According to rVV10, C₁₄H₁₀Br₄FeS₉ (P1̄, No. 2) (at 4 GPa) has a V/N of 13.4 Å3/atom. As measured, C14H10Br4FeS9 (P-1) at ambient pressure has a volume of 16.32 Å³/atom (296 K, diffraction).
At the GGA-PBEsol level, Mo₅Co₃Ni₂ (Cm, No. 8) (at 10 GPa) shows a V/N of 12.3 Å3/atom.